Calculations on AgAlSe2 (P3m1) (-1.5% uniaxial strain along [1-100]) with CHGNet 0.3.0 (machine-learned potential) yield a volume of 22.0 A^3/atom. In the lab, unstrained AgAlSe2 (I-42d) shows a volume of 23.83 Å³/atom (diffraction).
With DFT-LDA, we obtain for Al₂GaP₃ (C222, orthorhombic) a volume of 20.1 A^3/atom.
With r²SCAN, we obtain for CFe₂Ga₂Y (P4/mmm, tetragonal) a volume of 13.4 A^3/atom.
With r²SCAN, we obtain for Al₄CuIr₂Pt (P4mm, tetragonal) a volume of 13.5 A^3/atom.
With GGA-PBEsol, we obtain for AsMgSbZn₂ (C2/m, monoclinic) a volume of 20.9 A^3/atom.
With r2SCAN+D3(BJ)+SOC, we obtain for BaCa₄Cd (P4/mmm, tetragonal) ((001)-plane biaxial strain: +1.5%) a volume of 40.5 A^3/atom.
With r²SCAN, we obtain for Ga2AlPSb2 (P3m1) (+1% biaxial strain in the (10-10) plane) a volume of 26.5 A^3/atom.
With PET-MAD-S 1.6 (machine-learned potential), we obtain for Ru₃W₅ (P-4m2, tetragonal) a volume of 15.1 A^3/atom.
With GGA-PBEsol, we obtain for Ga₅InSb₆ (P3m1, trigonal) ((10-10)-plane biaxial strain: -1%) a volume of 29.1 A^3/atom.
Calculations on Ag₃Ba₂Ga (Pmm2, orthorhombic) with GGA-PBEsol yield a volume of 27.9 A^3/atom.
Calculations on AsGa₃P₂ (I-4m2, tetragonal) ((001)-plane biaxial strain: -1%) with GGA-PBEsol yield a volume of 20.7 A^3/atom.
Calculations on Rb2Cs2Zn4AsP3 (Cm) with r²SCAN yield a volume of 27.8 A^3/atom.
Calculations on AlCuTa (P4/nmm, tetragonal) with optB86b-vdW yield a volume of 15.4 A^3/atom.
Calculations on HgO (R3m, rhombohedral) with GGA-PBEsol yield a volume of 17.2 A^3/atom. Experiment gives HgO (Imm2) a volume of 16.13 Å³/atom (diffraction).
Calculations on CdLa₃O (Pm-3m, cubic) (ε_[110] = +2%, uniaxial) with AM05 yield a volume of 25.4 A^3/atom.
With PET-MAD-S 1.6 (machine-learned potential), we obtain for Y2Ga2AlSb5 (R3m) a volume of 33.9 A^3/atom.
With DFT-LDA, we obtain for BrGaS (Pmn2₁, orthorhombic) a volume of 23.7 A^3/atom.
With r2SCAN-L, we obtain for Cu₄MgY (F-43m, cubic) a volume of 15.5 A^3/atom.
Calculations on FGeNSnSr₆ (F-43m, cubic) with DFT-LDA yield a volume of 25.7 A^3/atom.
Calculations on CaK₂Mg₂Te₄ (C2/m, monoclinic) with DFT-LDA yield a volume of 32.1 A^3/atom.
With GGA-PBEsol, we obtain for HfRhCuSi2 (I-4m2) a volume of 14.3 A^3/atom.
Calculations on CdMg₄O₆Zn (P-3m1, trigonal) (ε_[0001] = -2.4%, uniaxial) with r²SCAN yield a volume of 9.8 A^3/atom.
With HSE, we obtain for Cd3HgSeS2Te (Cm) a volume of 28.7 A^3/atom.
With GGA-PBEsol, we obtain for AuNi (P4/nmm, tetragonal) (pressure: 2 GPa) a volume of 13.6 A^3/atom.
Calculations on InPdPt (C2/m, monoclinic) with GGA-PBEsol yield a volume of 16.3 A^3/atom.
With r²SCAN, we obtain for Sc2HfN3 (Immm) a volume of 11.4 A^3/atom.
With GGA-PBEsol, we obtain for Al₂B (P-3m1, trigonal) a volume of 12.7 A^3/atom.
With r²SCAN, we obtain for CN₃NbW₃ (P-6m2, hexagonal) a volume of 10.4 A^3/atom.
Calculations on As₂Mo (C2/m, monoclinic) ((001)-plane biaxial strain: -1.6%) with r²SCAN yield a volume of 16.6 A^3/atom. In experiments on unstrained As2Mo (C2), the volume is 16.77 Å³/atom (diffraction).
Calculations on AgRbSeTe₂ (C2/c, monoclinic) with r²SCAN yield a volume of 33.3 A^3/atom.
With vdW-DF2, we obtain for ordered Cs₀.₅Rb₀.₅Al₀.₅Ga₀.₅S₂ (C2, monoclinic) a volume of 31.6 A^3/atom.
With HSE, we obtain for A15 Fe ((001)-plane biaxial strain: +2.4%) a volume of 13.2 A^3/atom. Experiment gives unstrained Fe (Im-3m) a volume of 11.78 Å³/atom (298 K, diffraction).